Computed values

trigonal PtPdTe$_3$Se (#156), 2D sheet, 3 layers by r2SCAN+D3(BJ) => theoretical VBM–CBM gap 0.00 eV
tetragonal IrSn$_4$(1 0 0) slab (#125), 12.7 Å film by HSEsol => theoretical VBM–CBM gap 0.00 eV [expt.: bulk IrSn4 (I41/acd): band gap = 0 eV (a metal, no gap)]
rhombohedral CuAu$_3$InSb (#160) by hybrid DFT (HSE06) => theoretical VBM–CBM gap 0.00 eV
rhombohedral RbScS$_2$(11$\bar{2}$0) slab (#166), 9.5 Å film by WC => theoretical VBM–CBM gap 1.54 eV
rhombohedral Pb$_2$CdSn$_2$S$_5$(11$\bar{2}$0) slab (#166), 4.1 Å film by HSE03 => theoretical VBM–CBM gap 2.10 eV
orthorhombic YCoGe$_2$(0 0 1) slab (#63), 8.2 Å film by DFT (PBEsol) => theoretical VBM–CBM gap 0.00 eV
monoclinic SnSe$_3$(1 0 0) slab (#11), 5.6 Å film by DFT-LDA => theoretical VBM–CBM gap 0.52 eV
orthorhombic sodium copper trifluoride (NaCuF$_3$) (#62), (0 0 1) surface plane, 10.7 Å film by HSE12s (remark: doubtful: the cells may differ in a second way, such as a distortion that only some of them made, so their differences needn't come from the stated change) => theoretical VBM–CBM gap 5.91 eV
orthorhombic AgCu$_6$(1 1 0) slab (#71), 8.4 Å film by DFT (PBEsol) => theoretical VBM–CBM gap 0.00 eV
1T-palladium diselenide, 2D sheet, 4 layers by HSE06+D3(BJ) => theoretical VBM–CBM gap 0.00 eV [expt.: PdSe2 (Pbca): band gap = 1.37 eV (monolayer, indirect)]
monoclinic BiIn$_2$GaS$_6$ (#11) by hybrid DFT (HSE06) => theoretical VBM–CBM gap 2.70 eV
orthorhombic Y$_2$RhNiAl(1 0 0) slab (#44), 6.2 Å film by hybrid DFT (HSE06) => theoretical VBM–CBM gap 0.00 eV
orthorhombic HfCoGe(0 0 1) slab (#62), 14.2 Å film by HISS => theoretical VBM–CBM gap 0.00 eV
monoclinic AlIn$_3$N$_3$As (#6) by r2SCAN+rVV10 => theoretical VBM–CBM gap 0.00 eV
hexagonal Y$_3$NiZn$_2$Al$_3$ (#189) by DFT (PBEsol) => theoretical VBM–CBM gap 0.00 eV
Zr2TaFe (P4mm), (110) surface, 10.9 Å film by hybrid DFT (HSE06) => theoretical VBM–CBM gap 0.00 eV
hexagonal RbZnP (#194) by HISS => theoretical VBM–CBM gap 1.73 eV
monoclinic MnFeCo$_3$Pd$_3$ (#12) by hybrid DFT (HSE06) => theoretical VBM–CBM gap 0.00 eV
Lu2TiO5 (Cmcm), (001) surface, 15.4 Å film by r2SCAN+D3(BJ)-ATM => theoretical VBM–CBM gap 3.40 eV
triclinic Rh$_2$Pd$_{13}$(0 1 0) slab (#2), 11.6 Å film by hybrid DFT (HSE06) => theoretical VBM–CBM gap 0.00 eV
orthorhombic K$_2$MgH$_3$F(0 1 0) slab (#71), 10.1 Å film by HISS => theoretical VBM–CBM gap 3.70 eV
monoclinic BaCuSn(1 1 0) slab (#12), 16.6 Å film by hybrid DFT (HSE06) => theoretical VBM–CBM gap 0.00 eV
Sr$_2$Ni$_3$, (110) thin film, about 9 Å thick, with La for the outermost Sr by DFT (r2SCAN) => theoretical VBM–CBM gap 0.00 eV
cubic RuPdAs (#216) by hybrid DFT (HSE06) => theoretical VBM–CBM gap 0.00 eV
rhombohedral Mg$_2$In$_3$ (#166) by hybrid DFT (HSE06) => theoretical VBM–CBM gap 0.00 eV
Cu4Zn2TiGeS8 (Pm) by TASK => theoretical VBM–CBM gap 1.26 eV
Sc3Mn2CuPb3 (Amm2) by DFT (r2SCAN) => theoretical VBM–CBM gap 0.00 eV
triclinic Pt$_4$Sn$_3$GeSe$_4$ (#1) by hybrid DFT (HSE06) => theoretical VBM–CBM gap 0.62 eV
monoclinic RuBiAs(0 1 0) slab (#14), 12.9 Å film by hybrid DFT (HSE06) => theoretical VBM–CBM gap 0.00 eV
orthorhombic Ba$_2$HfOS$_3$ (#71) by hybrid DFT (HSE06) => theoretical VBM–CBM gap 2.62 eV
orthorhombic Cr$_5$Al$_6$ (#71) by DFT (r2SCAN) (remark: not the ground state) => theoretical VBM–CBM gap 0.00 eV
hexagonal ScRuSi by r2SCAN+SOC => theoretical VBM–CBM gap 0.00 eV [expt.: ScRuSi (Pnma): band gap = 0 eV (a metal, no gap)]